Computed values

1. Sr2HgO2Cl2 (space group C2/m): GW (G₀W₀@PBE) theoretical minimum direct band gap 5.759 eV
2. Zn6S3Se2Te (space group P-4m2): DFT-HSE06 theoretical minimum direct band gap 2.123 eV
3. CsHO (space group Cmc21), in the FrHO lattice: DD-r²SCANH theoretical minimum direct band gap 7.294 eV
4. AlN, uniaxial [0001] strain of -1%: DFT-r2SCAN theoretical minimum direct band gap 4.923 eV; vs observed: unstrained AlN (wurtzite, P63mc): band gap 6.02 eV (298 K)
5. Al4GeSiO10 (space group Amm2): PBE0+SOC theoretical minimum direct band gap 7.157 eV
6. In4Ga2P3As3 (space group P3m1), P = 1 GPa: evGW0@r²SCAN theoretical minimum direct band gap 0.933 eV
7. NaCuHgSnSe4 (space group I-4): DFT-HSE06 theoretical minimum direct band gap 0.972 eV
8. Mg2Zn2SeTe3 (space group P-4m2): DFT (LDA) theoretical minimum direct band gap 1.547 eV
9. Sr2Ta2O7 (space group Cmcm), strained +1.12% in shear between [100] and [001]: evGW0@r²SCAN theoretical minimum direct band gap 5.036 eV; vs observed: unstrained Sr2Ta2O7 (Cmcm): band gap 4.6 eV
10. Rb2ZrCl6 (space group R-3), under biaxial strain of +3.6% in the (11-20) plane, other dimensions fixed: DFT (LDA) (remark: doubtful: a control may not isolate what it is meant to, or may not be quite as described) theoretical minimum direct band gap 3.417 eV
11. CaPb3Ga4O10 (space group P1): CAM-B3LYP theoretical minimum direct band gap 5.498 eV
12. Sc3InN4 (space group P4/mmm): DFT-HSE06 theoretical minimum direct band gap 1.391 eV
13. tetragonal SiS2: evGW0@r²SCAN theoretical minimum direct band gap 4.918 eV
14. WMo2STe3Se2 (space group Cm), biaxially strained by +1.5% in the (001) plane: RS-DDH theoretical minimum direct band gap 1.545 eV
15. BaP (space group P-62m), in the CaP lattice: DFT-r2SCAN theoretical minimum direct band gap 0.153 eV
16. Na2AcYS4 (space group P2/m), P = 1.5 GPa: r²SCAN+SOC theoretical minimum direct band gap 2.805 eV